compound & space group & system & theory & remark & result & experiment \\
\hline
rhombohedral Sb$_2$MnFeO$_6$ & No. 146 & uniaxially strained by +2% along [0001] & DFT (PBEsol) & - & mean transverse strain -0.104 % & - \\
matlockite-type SrFCl & P4/nmm & - & SevenNet-0 (machine-learned potential) & - & volume 20 Å³ per atom & volume = 19.74 Å³/atom (diffraction) \\
SiO2 & P6222 & -2% biaxial strain in the (0001) plane & HSE06@PBE & - & theoretical smallest direct gap 7.492 eV & unstrained SiO2 (P42/mnm): optical gap = 8.75 eV (single crystal, 290 K, optical absorption threshold) \\
cubic cesium lithium tungstate (CsLiWO$_4$) & No. 216 & - & AM05 & without LO-TO splitting & highest zone-center phonon 990 cm⁻¹ & - \\
W3SnS5Se3 & P3m1 & - & PBE+D3(BJ) & - & volume 19 Å³ per atom & - \\
cubic cesium lead bromide & - & (111) plane strained biaxially by +3% & DFT (PBEsol) & - & theoretical band gap 1.4 eV & - \\
AlScGa$_{4}$In$_{2}$Se$_{12}$ & P1 & ε$_{biax}$ = +0.75% in the (010) plane & DFT (PBEsol) & - & volume 24 Å³ per atom & - \\
cubic WAl$_{12}$ & No. 204 & - & AM05 & - & density of states within about 0.4 eV of the Fermi level 0.315 states/eV per atom & - \\
SnGeS$_2$Se$_2$ & - & free-standing 2D crystal, -1% uniaxial strain along the shortest lattice vector & HSE06@PBE & - & theoretical smallest direct gap 1.043 eV & - \\
LiLaTi2O6 & P4/mmm & - & DFT (PBEsol) & doubtful & electron effective mass 0.60 electron masses & - \\
tetragonal La$_2$NiGaSb$_4$ & No. 115 & - & DFT (PBE) & - & density of states within about 0.2 eV of the Fermi level 0.402 states/eV per atom & - \\
zinc-blende gallium phosphide & No. 216 & - & SCAN & - & volume 21 Å³ per atom & volume = 20.24 Å³/atom (diffraction) \\
LuGa3Te4 & I422 & - & r2SCAN meta-GGA & - & volume 27 Å³ per atom & - \\
monoclinic Ga$_3$SeS$_2$ & No. 12 & (010) plane strained biaxially by +0.8% & PBE+D3(BJ) & - & electron effective mass 0.17 electron masses & - \\
cubic indium arsenide (InAs) & No. 205 & - & GFN1-xTB (tight binding) & - & volume 24 Å³ per atom & InAs (F-43m): volume = 27.79 Å³/atom (diffraction) \\
monoclinic Y$_6$ScInN$_8$ & No. 12 & uniaxially strained by +4.5% along [100] & DFT-LDA & - & theoretical band gap 0.4 eV & - \\
AlSe & - & sheet & r2SCAN meta-GGA & - & lattice constant a 3.764 Å; lattice constant b 9.980 Å; mean distance to the nearest neighbour 2.452 Å; height between the outermost atoms 3.180 Å & - \\
trigonal Ge$_3$Sn$_2$C$_3$ & No. 156 & - & PET-OMat-S (machine-learned potential) & - & formation energy 0.4 eV per atom & - \\
cubic VFeSb & No. 216 & - & DFT-LDA & - & lowest optical phonon at the zone centre (negative if imaginary) 227.4 cm⁻¹ & - \\
cubic PbCaZrTiO$_6$ & No. 216 & - & r2SCAN meta-GGA & doubtful & hole mass (harmonic mean over directions) 1.501 m_e & - \\
ferruccite (NaBF4) & Cmcm & - & DFT-LDA & doubtful: it includes the strain energy of another functional's geometry & formation energy -3.2 eV per atom & formation enthalpy = -1844.7 kJ/mol (298 K) \\
cadmium fluoride (CdF$_2$) & - & free-standing 2D crystal & r2SCAN meta-GGA & doubtful & hole mass (harmonic mean over directions) 1.858 m_e & - \\
orthorhombic La$_3$VIn$_4$ & No. 63 & - & DFT (PBE) & - & largest spin moment on one atom 2.660 μB & - \\
tetragonal CdSnO$_2$ & No. 99 & - & rev-vdW-DF2 & - & theoretical band gap 0.6 eV & - \\
rhombohedral Ga$_2$TeS & No. 166 & - & DFT-LDA & - & density of states within about 0.2 eV of the Fermi level 0.414 states/eV per atom; mean Fermi velocity 8.778 10⁵ m/s & - \\
Ba2HfZrO6 & P4/mmm & - & HSE06@PBE & - & theoretical band gap 5.2 eV & - \\
hexagonal ScVPSb & No. 186 & 20 GPa & DFT (PBE) & - & change in volume -13.36 % & - \\
HfZrP$_2$Br$_2$ & - & free-standing 2D crystal, lattice parameters set to HfZrP$_2$Cl$_2$ values & DFT (PBEsol) & doubtful & electron effective mass 3.18 electron masses & - \\
hexagonal Ta$_4$NbN$_5$ & No. 187 & - & DFT (PBEsol) & - & volume 11 Å³ per atom & - \\
half-Heusler LuNiSb & No. 216 & (111) plane strained biaxially by +2.4% & DFT-LDA & - & volume 20 Å³ per atom & unstrained LuNiSb (F-43m): volume = 20.04 Å³/atom (diffraction) \\
Sb$_2$SeTe$_2$ & - & free-standing 2D crystal, under an in-plane biaxial strain of -0.8% & HSE06@PBE & doubtful & ionization energy 4.9 eV & - \\
trigonal PbSi$_2$C$_2$Sn & No. 156 & - & PW91+SOC & - & density of states within about 0.2 eV of the Fermi level 0.259 states/eV per atom & - \\